First-principles data

r2SCAN meta-GGA predicts that HgSiSe3 in P-1, #2 has a r2SCAN band gap without spin-orbit coupling of 1.67 eV.
r2SCAN meta-GGA gives Ba2ZrSe2S2 in I4/mmm, #139 a r2SCAN band gap without spin-orbit coupling of 0.74 eV.
r2SCAN meta-GGA predicts that pavonite (AgBi3S5) has a r2SCAN band gap without spin-orbit coupling of 0.74 eV. Experimentally, it has a band gap of 0.6 eV (polycrystal, 295 K, diffuse reflectance absorption edge).
r2SCAN meta-GGA predicts that Sr3MoO6 in P21/c, #14 has a r2SCAN band gap without spin-orbit coupling of 2.70 eV.
r2SCAN meta-GGA gives CsRbCeBr6 in P-31c, #163 a r2SCAN band gap without spin-orbit coupling of 1.45 eV.
r2SCAN meta-GGA predicts that PtGeSe in Pca21, #29 has a r2SCAN band gap without spin-orbit coupling of 0.61 eV.
r2SCAN meta-GGA predicts that Ba2ThBe2As4 in C2/m, #12 has a r2SCAN band gap without spin-orbit coupling of 0.47 eV.
r2SCAN meta-GGA predicts that C12H8F2OS in P-1, #2 has a r2SCAN band gap without spin-orbit coupling of 3.11 eV.
r2SCAN meta-GGA predicts that Cs2HgPdF6 in I4/mmm, #139 has a r2SCAN band gap without spin-orbit coupling of 1.39 eV.
r2SCAN meta-GGA gives C16H14NPS2 in Pc a r2SCAN band gap without spin-orbit coupling of 3.07 eV.
r2SCAN meta-GGA gives Cs2KBi in P63/mmc, #194 a r2SCAN band gap without spin-orbit coupling of 0.37 eV.
r2SCAN meta-GGA predicts that TlCaLaBr6 in P-31c, #163 has a r2SCAN band gap without spin-orbit coupling of 3.71 eV.
r2SCAN meta-GGA gives Sc2SeO6 in P321, #150 a r2SCAN band gap without spin-orbit coupling of 2.96 eV.
r2SCAN meta-GGA predicts that Rb2CuAuBr6 in I4/mmm has a r2SCAN band gap without spin-orbit coupling of 0.29 eV.
r2SCAN meta-GGA predicts that GeAsSe in Pnna, #52 has a r2SCAN band gap without spin-orbit coupling of 1.82 eV.
r2SCAN meta-GGA gives K4RaH6 in Cmcm, #63 a r2SCAN band gap without spin-orbit coupling of 3.21 eV.
r2SCAN meta-GGA predicts that NaLi2SbCl8 in P-1, #2 has a r2SCAN band gap without spin-orbit coupling of 1.60 eV.
r2SCAN meta-GGA predicts that Ba3SnGe2O8 in P-3m1, #164 has a r2SCAN band gap without spin-orbit coupling of 2.87 eV.
r2SCAN meta-GGA predicts that C10H16Cl2N4O8 in P-1 has a r2SCAN band gap without spin-orbit coupling of 5.06 eV.
r2SCAN meta-GGA gives C7H11ClN2O2S in P-1 a r2SCAN band gap without spin-orbit coupling of 3.49 eV.
r2SCAN meta-GGA gives C6H7BrO4 in P-1, #2 a r2SCAN band gap without spin-orbit coupling of 4.56 eV.
r2SCAN meta-GGA predicts that CaGa2O(BO3)2 in R32 has a r2SCAN band gap without spin-orbit coupling of 4.57 eV.
r2SCAN meta-GGA predicts that Sr6PN2I3 in C2/m, #12 has a r2SCAN band gap without spin-orbit coupling of 2.11 eV.
r2SCAN meta-GGA gives C17H19NO2 in P21, #4 a r2SCAN band gap without spin-orbit coupling of 3.06 eV.
r2SCAN meta-GGA gives Sr3PtP2 in Pnma a r2SCAN band gap without spin-orbit coupling of 0.24 eV.
r2SCAN meta-GGA predicts that SrAg2GeSe4 in I222 has a r2SCAN band gap without spin-orbit coupling of 0.27 eV.
r2SCAN meta-GGA gives Ba2InAsS5 in Cmc21, #36 a r2SCAN band gap without spin-orbit coupling of 1.55 eV.
r2SCAN meta-GGA gives C3H4N8O4 in P-1, #2 a r2SCAN band gap without spin-orbit coupling of 3.17 eV.
r2SCAN meta-GGA predicts that C5H3N3O2 in P21/c has a r2SCAN band gap without spin-orbit coupling of 3.29 eV.
r2SCAN meta-GGA predicts that InAlTe3 in P21/c has a r2SCAN band gap without spin-orbit coupling of 0.96 eV.
r2SCAN meta-GGA predicts that C4H12F2Ga2N2O8P2 in P-1, #2 has a r2SCAN band gap without spin-orbit coupling of 5.59 eV.
r2SCAN meta-GGA gives Ca3Ga2N4 in C2/c, #15 a r2SCAN band gap without spin-orbit coupling of 2.56 eV.